Computed values

crystal, space group, system, method, remark, result, measured
InFeIr2, Pm-3m, -, MACE-MPA-0 (machine-learned potential), -, volume 15.6 Å³/atom, -
LaCoPb₆, P4/mmm, -, HSE06, -, volume 29.2 Å³/atom, -
CaTiAs₂O₈, C2/m, -, r2SCAN, -, onset of strong absorption (10 per μm) 3.742 eV; reflectance at 589 nm 11.77 %; refractive index at 589 nm 2.044; extinction coefficient at 589 nm 0.000; refractive index at 193 nm 2.189; extinction coefficient at 193 nm 0.669, -
C₁₅Bi₂O₁₅W₃, P1̄, under 0.5 GPa, r2SCAN+rVV10, without LO-TO splitting, highest zone-center phonon frequency 2131 cm-1, -
Pb₂CoO₂Cl₂, I4/mmm, -, HSE06, doubtful, theoretical band gap 1.43 eV, -
CuCd₂AlTe₄, I4̄2m, -, PBEsol, doubtful, mean electronic relative permittivity 9.740; long-wavelength refractive index (mean over directions) 3.121, -
Na₅InF₈, R3̄m, input structure in space group R3̄m, PBEsol, -, onset of strong absorption (10 per μm) 6.605 eV; reflectance at 589 nm 2.518 %; refractive index at 589 nm 1.377; extinction coefficient at 589 nm 0.000; refractive index at 193 nm 1.534; extinction coefficient at 193 nm 0.126, -
ZnCd₅S₂Te₄, P3m1, -, PBEsol, -, elastic constant C33 82.81 GPa; elastic constant C44 12.58 GPa; Poisson's ratio (Hill average) 0.354; longitudinal speed of sound in a polycrystal 3.482 km/s; transverse speed of sound in a polycrystal 1.653 km/s; elastic Debye temperature 178.5 K, -
MgGeO₃ (magnesium metagermanate), P2₁/m, under 2 GPa, rev-vdW-DF2, doubtful, hole mass (harmonic mean over directions) 4.159 m_e, -
In₃AlP₂Sb₂, Amm2, -, PBEsol, -, volume 28.4 Å³/atom, -
ZrIr₂Pt, P4/mmm, -, r2SCAN, -, formation energy -0.92 eV/atom, -
LiScNiSi, F-43m, -, B3LYP, -, lowest optical phonon at the zone centre (negative if imaginary) 194.9 cm⁻¹, -
C₆H₁₈F₂N₂Pd, C2/m, -, PBEsol, -, theoretical band gap 2.17 eV, -
NiAs-type niobium monosulfide, P6₃/mmc, under 7.5 GPa, MS2, -, volume 15.1 Å³/atom, NbS (P63/mmc) at ambient pressure: volume = 15.42 Å³/atom (diffraction)
MgB₂O₄ (magnesium metaborate), I4/m, -, HSE06, -, volume 9.7 Å³/atom, -
PuNTe, P4/nmm, -, r2SCAN+D3(BJ), -, volume 19.2 Å³/atom, -